Within rVV10, BaMgF₄ (Cmc2₁, #36) is found to have a theoretical smallest direct band-gap energy Eg,dir of 6.76 eV. In the lab, BaMgF4 (Cmc21) shows an optical gap of 9.5 eV (absorption onset from transmission and excitation spectra).

Within r²SCAN, tetragonal CsAuCl₃ perovskite (I4/mmm, #139) is found to have a theoretical smallest direct band-gap energy Eg,dir of 0.71 eV.

Cs3Bi2Br9 (P-3m1) (on the r2SCAN+rVV10 structure) was studied in HSE06 with spin-orbit coupling, where its theoretical smallest direct band-gap energy Eg,dir equals 2.40 eV. In experiments on Cs3Bi2Br9 (P-3m1), the optical gap is 2.58 eV (layered vacancy-ordered triple perovskite, powder, 300 K, diffuse reflectance).

Within AM05, triclinic TlSbS₂ is found to have a theoretical smallest direct band-gap energy Eg,dir of 1.33 eV. In experiments on it, the smallest direct gap is 1.69 eV (300 K, reflectivity).

calcite-type GaBO₃ was studied in HSE06, where its theoretical smallest direct band-gap energy Eg,dir equals 6.24 eV.

Within r2SCAN+D4, Ag₂VI₃O₁₁ (Pbca, #61) is found to have a theoretical smallest direct band-gap energy Eg,dir of 1.03 eV.

RbCuZrSe₃ (Cmcm, #63) (structure from r2SCAN with the rVV10 vdW correction) was studied in PBEsol-1/2, where its theoretical smallest direct band-gap energy Eg,dir equals 1.67 eV. Experiment gives it a band gap of 0.95 eV (diffuse reflectance).

CsYTe₃O₈ (R-3, #148) was studied in r2SCAN+rVV10, corrected for spin-orbit coupling, where its theoretical smallest direct band-gap energy Eg,dir equals 3.82 eV.